DFT results

| compound | symmetry | case | theory | remark | result | experiment |
|---|---|---|---|---|---|---|
| rhombohedral Al2GaIn2N5 | R3m | N-site C (next to 3 Ga and 1 In), 1-in-15 replacement | DFT-LDA | doubtful: it includes the strain energy of another functional's geometry | substitutional energy 4.1 eV | - |
| α-quartz silica | P3121 | - | DFT (PBEsol) | - | cell volume per atom 13 Å³/atom | volume 12.57 Å³/atom (diffraction) |
| gamma′-GaNi3 | - | - | DFT (PBE) | - | cell length a 3.585 Å | a = 3.585 Å (AuCu3 type) |
| cubic TiSi (titanium monosilicide) | Fm-3m | (110) surface plane, 7.2 Å slab | DFT (PBE) | - | density of states N(E) averaged over approximately EF ± 0.2 eV 0.929 states/eV per atom | - |